SnS2, sheet
functional: RPBE+D3
ionization potential: 6.77 eV

α-SnSe, sheet, 2-layer stack
functional: rev-vdW-DF2
ionization potential: 4.54 eV
experiment: SnSe (orthorhombic (GeS-type, Pnma)): ionisation energy 4.92 eV ((100) face, XPS secondary cut-off)

YSc2N3, (110) film, about 9 Å thick ({100} on the underlying cubic axes), with Ga for the outermost Y
functional: PBEsol
ionization potential: 4.39 eV

CrSiTe3, point defect Cr_Si[0] in a sheet, supercell size: 30 atoms
functional: HSE06
remark: doubtful
ionization potential: 5.60 eV

(0001)-oriented ilmenite NiTiO3 surface (R-3), 9.2 Å thick
functional: PBEsol+U
ionization potential: 5.76 eV

CdZnSSe (P3m1), (11-20) surface, 4.1 Å film
functional: PBE
ionization potential: 6.11 eV

CdZn2Se3 (P63mc), (10-10) surface, 10.6 Å film
functional: PBE
ionization potential: 5.55 eV

GeS, sheet
functional: HSE03
ionization potential: 5.42 eV